Zr2S3Se (space group P-3m1) | MACE-MPA-0+D3(BJ) (machine-learned potential) | polycrystalline shear modulus in the Voigt-Reuss-Hill approximation 22.80 GPa | isotropic Young's modulus in the Voigt–Reuss–Hill (VRH) scheme 57.60 GPa | single-crystal elastic constant C11 138.6 GPa | single-crystal elastic constant C12 27.20 GPa | single-crystal elastic constant C13 11.80 GPa | single-crystal elastic constant C33 44.27 GPa
ordered SrZr0.5Ti0.5O3 (space group Amm2) | MACE-MPA-0 (machine-learned potential) | polycrystalline shear modulus in the Voigt-Reuss-Hill approximation 46.65 GPa | isotropic Young's modulus in the Voigt–Reuss–Hill (VRH) scheme 124.2 GPa | Voigt-Reuss-Hill Poisson ratio ν_VRH 0.332 | aggregate compressional wave velocity VP 6.126 km s⁻¹ | transverse elastic wave velocity in the polycrystal 3.076 km s⁻¹ | θD from the mean sound velocity 428.0 K
RuPtO4 (space group Cmmm) | SevenNet-l3i5 (machine-learned potential) | polycrystalline shear modulus in the Voigt-Reuss-Hill approximation 83.91 GPa | isotropic Young's modulus in the Voigt–Reuss–Hill (VRH) scheme 226.0 GPa
ordered Zr0.5Ti0.5WSi2 (space group Pm) | MACE-MPA-0 (machine-learned potential) (remark: doubtful: it relaxed to a cell whose proportions differ from the given one's by over 8%) | polycrystalline shear modulus in the Voigt-Reuss-Hill approximation 62.31 GPa | isotropic Young's modulus in the Voigt–Reuss–Hill (VRH) scheme 165.6 GPa
potassium hexachlorotungstate(IV) (space group Fm-3m) | PET-OMAD-S (machine-learned potential) | polycrystalline shear modulus in the Voigt-Reuss-Hill approximation 8.67 GPa | isotropic Young's modulus in the Voigt–Reuss–Hill (VRH) scheme 22.12 GPa | single-crystal elastic constant C11 24.17 GPa | single-crystal elastic constant C12 12.53 GPa | single-crystal elastic constant C44 11.32 GPa | Voigt-Reuss-Hill Poisson ratio ν_VRH 0.275
ordered Ta0.5Nb0.5Co2 (space group R-3m) | MACE-MPA-0 (machine-learned potential) | polycrystalline shear modulus in the Voigt-Reuss-Hill approximation 75.85 GPa | isotropic Young's modulus in the Voigt–Reuss–Hill (VRH) scheme 205.8 GPa | single-crystal elastic constant C11 343.7 GPa | single-crystal elastic constant C12 188.9 GPa | single-crystal elastic constant C13 183.2 GPa | single-crystal elastic constant C33 350.9 GPa
B2NP (space group P-6m2) | rev-vdW-DF2 | polycrystalline shear modulus in the Voigt-Reuss-Hill approximation 43.84 GPa | isotropic Young's modulus in the Voigt–Reuss–Hill (VRH) scheme 113.3 GPa | single-crystal elastic constant C11 438.5 GPa | single-crystal elastic constant C12 228.8 GPa | single-crystal elastic constant C13 0.19 GPa | single-crystal elastic constant C33 33.09 GPa
Nb2HfCN2 (space group P3m1) | SevenNet-0 (machine-learned potential) | polycrystalline shear modulus in the Voigt-Reuss-Hill approximation 96.75 GPa | isotropic Young's modulus in the Voigt–Reuss–Hill (VRH) scheme 263.1 GPa | single-crystal elastic constant C11 422.9 GPa | single-crystal elastic constant C12 232.5 GPa | single-crystal elastic constant C13 268.7 GPa | single-crystal elastic constant C33 429.7 GPa
Sc2In2GaN5 (space group R3m) | PET-OMat-S (machine-learned potential) | polycrystalline shear modulus in the Voigt-Reuss-Hill approximation 94.43 GPa | isotropic Young's modulus in the Voigt–Reuss–Hill (VRH) scheme 241.2 GPa | single-crystal elastic constant C11 334.8 GPa | single-crystal elastic constant C12 123.3 GPa | single-crystal elastic constant C13 86.26 GPa | single-crystal elastic constant C33 360.2 GPa
ordered CuGa0.5Al0.5O2 (space group C2/m) | MACE-MPA-0+D3(BJ) (machine-learned potential) | polycrystalline shear modulus in the Voigt-Reuss-Hill approximation 63.31 GPa | isotropic Young's modulus in the Voigt–Reuss–Hill (VRH) scheme 167.8 GPa | Voigt-Reuss-Hill Poisson ratio ν_VRH 0.325 | aggregate compressional wave velocity VP 6.590 km s⁻¹ | transverse elastic wave velocity in the polycrystal 3.354 km s⁻¹ | θD from the mean sound velocity 509.2 K
Ti2MgBaO6 (space group Pmm2) | GGA-PBE | polycrystalline shear modulus in the Voigt-Reuss-Hill approximation 31.95 GPa | isotropic Young's modulus in the Voigt–Reuss–Hill (VRH) scheme 69.59 GPa | Voigt-Reuss-Hill Poisson ratio ν_VRH 0.089 | aggregate compressional wave velocity VP 4.131 km s⁻¹ | transverse elastic wave velocity in the polycrystal 2.775 km s⁻¹
ordered Na0.5Li0.5Cl (space group P4/mmm) | GGA-PBE | polycrystalline shear modulus in the Voigt-Reuss-Hill approximation 16.74 GPa | isotropic Young's modulus in the Voigt–Reuss–Hill (VRH) scheme 41.65 GPa | single-crystal elastic constant C11 49.18 GPa | single-crystal elastic constant C12 17.10 GPa | single-crystal elastic constant C13 15.19 GPa
Co2PtPdNi4 (space group Pmmm) | EAM (force field) | polycrystalline shear modulus in the Voigt-Reuss-Hill approximation 60.81 GPa | isotropic Young's modulus in the Voigt–Reuss–Hill (VRH) scheme 164.6 GPa | Voigt-Reuss-Hill Poisson ratio ν_VRH 0.353 | aggregate compressional wave velocity VP 4.831 km s⁻¹ | transverse elastic wave velocity in the polycrystal 2.303 km s⁻¹ | θD from the mean sound velocity 338.3 K
nickel oxide (space group R-3m) | DFT-LDA | polycrystalline shear modulus in the Voigt-Reuss-Hill approximation 75.63 GPa | isotropic Young's modulus in the Voigt–Reuss–Hill (VRH) scheme 206.3 GPa | single-crystal elastic constant C11 353.5 GPa | single-crystal elastic constant C12 194.7 GPa | single-crystal elastic constant C13 218.3 GPa | single-crystal elastic constant C33 309.3 GPa; vs experiment: shear modulus 89.5 GPa (trigonal, single crystal, 300 K, Hill average from single-crystal constants, ultrasonic pulse), Young's modulus 231.9 GPa (single crystal, 298 K, Voigt-Reuss-Hill average of measured pseudocubic elastic constants)
Hg3SSeTe (space group Imm2) | Stillinger-Weber (force field) | polycrystalline shear modulus in the Voigt-Reuss-Hill approximation 17.11 GPa | isotropic Young's modulus in the Voigt–Reuss–Hill (VRH) scheme 46.18 GPa | Voigt-Reuss-Hill Poisson ratio ν_VRH 0.350 | aggregate compressional wave velocity VP 3.025 km s⁻¹ | transverse elastic wave velocity in the polycrystal 1.455 km s⁻¹ | θD from the mean sound velocity 158.9 K
TaScSr2O6 (space group P4/mmm) | SevenNet-l3i5+D3(BJ) (machine-learned potential) | polycrystalline shear modulus in the Voigt-Reuss-Hill approximation 88.28 GPa | isotropic Young's modulus in the Voigt–Reuss–Hill (VRH) scheme 222.8 GPa | single-crystal elastic constant C11 334.1 GPa | single-crystal elastic constant C12 79.93 GPa | single-crystal elastic constant C13 72.59 GPa | single-crystal elastic constant C33 290.6 GPa
Ca3PbF8 (space group Cmmm) | PET-MAD-S 1.6 (machine-learned potential) | polycrystalline shear modulus in the Voigt-Reuss-Hill approximation 35.37 GPa | isotropic Young's modulus in the Voigt–Reuss–Hill (VRH) scheme 92.59 GPa
diamond cubic tin | PET-OMAD-S (machine-learned potential) | polycrystalline shear modulus in the Voigt-Reuss-Hill approximation 18.46 GPa | isotropic Young's modulus in the Voigt–Reuss–Hill (VRH) scheme 48.27 GPa | single-crystal elastic constant C11 57.79 GPa | single-crystal elastic constant C12 33.83 GPa | single-crystal elastic constant C44 24.67 GPa | Voigt-Reuss-Hill Poisson ratio ν_VRH 0.308; vs experiment: C11 69 GPa (gray tin, 300 K), C12 29.3 GPa (gray tin, 300 K), C44 36.2 GPa (semiconducting form); Sn (I41/amd): shear modulus 19 GPa (single crystal); Sn (body-centred tetragonal, I41/amd): Young's modulus 55 GPa; Sn (β (white), I41/amd): Poisson's ratio 0.332
stolzite (lead tungstate) | r2SCAN+rVV10 | polycrystalline shear modulus in the Voigt-Reuss-Hill approximation 27.80 GPa | isotropic Young's modulus in the Voigt–Reuss–Hill (VRH) scheme 74.80 GPa | single-crystal elastic constant C11 121.9 GPa | single-crystal elastic constant C12 78.35 GPa | single-crystal elastic constant C13 57.48 GPa
SnTiS3Se (space group P3m1) | PET-OMat-S+D3(BJ) (machine-learned potential) | polycrystalline shear modulus in the Voigt-Reuss-Hill approximation 23.83 GPa | isotropic Young's modulus in the Voigt–Reuss–Hill (VRH) scheme 59.46 GPa | single-crystal elastic constant C11 126.3 GPa | single-crystal elastic constant C12 38.69 GPa | single-crystal elastic constant C13 14.13 GPa | single-crystal elastic constant C33 37.21 GPa
AlGaNP (space group P3m1) | DFT-LDA | polycrystalline shear modulus in the Voigt-Reuss-Hill approximation 55.92 GPa | isotropic Young's modulus in the Voigt–Reuss–Hill (VRH) scheme 144.3 GPa | single-crystal elastic constant C11 176.6 GPa | single-crystal elastic constant C12 82.79 GPa | single-crystal elastic constant C13 63.14 GPa | single-crystal elastic constant C33 272.4 GPa
carbon (space group R-3) | GGA-PBEsol | polycrystalline shear modulus in the Voigt-Reuss-Hill approximation 499.0 GPa | isotropic Young's modulus in the Voigt–Reuss–Hill (VRH) scheme 1047 GPa | relative total energy (P63/mmc phase taken as zero) 787.6 meV/atom | Voigt-Reuss-Hill Poisson ratio ν_VRH 0.049 | HV (empirical estimate) 75.36 GPa; vs experiment: C (diamond, Fd-3m): shear modulus 534 GPa (natural diamond), Young's modulus 1000 GPa (298 K), Poisson's ratio 0.07 (298 K); C (phase not stated): Vickers hardness 8000 kgf/mm²
AuNaSe (space group P4/nmm) | GGA-PBEsol (remark: doubtful) | polycrystalline shear modulus in the Voigt-Reuss-Hill approximation 13.40 GPa | isotropic Young's modulus in the Voigt–Reuss–Hill (VRH) scheme 36.43 GPa | single-crystal elastic constant C11 62.72 GPa | single-crystal elastic constant C12 34.12 GPa | single-crystal elastic constant C13 32.80 GPa | single-crystal elastic constant C33 63.98 GPa
ordered ZnSn0.5Si0.5O3 (space group R3) | rigid-ion Morse (force field) | polycrystalline shear modulus in the Voigt-Reuss-Hill approximation 67.80 GPa | isotropic Young's modulus in the Voigt–Reuss–Hill (VRH) scheme 178.1 GPa | single-crystal elastic constant C11 325.7 GPa | single-crystal elastic constant C12 140.6 GPa | single-crystal elastic constant C13 67.88 GPa | single-crystal elastic constant C33 256.0 GPa
fcc copper | EAM (force field) | polycrystalline shear modulus in the Voigt-Reuss-Hill approximation 47.97 GPa | isotropic Young's modulus in the Voigt–Reuss–Hill (VRH) scheme 129.0 GPa | single-crystal elastic constant C11 170.0 GPa | single-crystal elastic constant C12 121.8 GPa | single-crystal elastic constant C44 75.82 GPa; vs experiment: shear modulus 48.3 GPa (293 K, isotropic aggregate), Young's modulus 130 GPa (fcc, 298 K), C11 168.4 GPa (single crystal, 300 K, adiabatic), C12 121.4 GPa (A1, single crystal, 298 K, adiabatic), C44 75.4 GPa (single crystal, 298 K, adiabatic)
ordered Sc0.8In0.2N (space group I4/mmm) | SevenNet-l3i5+D3(BJ) (machine-learned potential) | polycrystalline shear modulus in the Voigt-Reuss-Hill approximation 125.4 GPa | isotropic Young's modulus in the Voigt–Reuss–Hill (VRH) scheme 312.1 GPa | single-crystal elastic constant C11 380.9 GPa | single-crystal elastic constant C12 116.8 GPa | single-crystal elastic constant C13 118.4 GPa | single-crystal elastic constant C33 361.2 GPa
CaSrSn2O6 (space group Fm-3m) | rigid-ion Morse (force field) | polycrystalline shear modulus in the Voigt-Reuss-Hill approximation 93.62 GPa | isotropic Young's modulus in the Voigt–Reuss–Hill (VRH) scheme 234.3 GPa | relative total energy (P4/mmm phase taken as zero) 2.01 meV/atom | Voigt-Reuss-Hill Poisson ratio ν_VRH 0.251 | aggregate compressional wave velocity VP 6.973 km s⁻¹ | transverse elastic wave velocity in the polycrystal 4.019 km s⁻¹
fluorite-type nickel disilicide | SevenNet-l3i5 (machine-learned potential) | polycrystalline shear modulus in the Voigt-Reuss-Hill approximation 17.16 GPa | isotropic Young's modulus in the Voigt–Reuss–Hill (VRH) scheme 49.65 GPa | single-crystal elastic constant C11 169.9 GPa | single-crystal elastic constant C12 147.7 GPa | single-crystal elastic constant C44 22.98 GPa | Voigt-Reuss-Hill Poisson ratio ν_VRH 0.447
Nb2TaP3 (space group Imm2) | PET-OMat-S (machine-learned potential) | polycrystalline shear modulus in the Voigt-Reuss-Hill approximation 110.0 GPa | isotropic Young's modulus in the Voigt–Reuss–Hill (VRH) scheme 276.6 GPa
CuAgGeS3 (space group Cm) | SevenNet-l3i5 (machine-learned potential) | polycrystalline shear modulus in the Voigt-Reuss-Hill approximation 18.49 GPa | isotropic Young's modulus in the Voigt–Reuss–Hill (VRH) scheme 50.47 GPa
Sn3Ge2Si (space group Imm2) | PET-OMat-S (machine-learned potential) | polycrystalline shear modulus in the Voigt-Reuss-Hill approximation 31.40 GPa | isotropic Young's modulus in the Voigt–Reuss–Hill (VRH) scheme 77.10 GPa
zinc-blende TiC (space group F-43m) | GGA-PBEsol | polycrystalline shear modulus in the Voigt-Reuss-Hill approximation 33.90 GPa | isotropic Young's modulus in the Voigt–Reuss–Hill (VRH) scheme 95.48 GPa | single-crystal elastic constant C11 194.5 GPa | single-crystal elastic constant C12 162.8 GPa | single-crystal elastic constant C44 56.07 GPa; vs experiment: TiC (Fm-3m): Young's modulus 448 GPa (298 K); TiC (cubic, Fm-3m): shear modulus 182 GPa (293 K, polycrystal average from single-crystal data)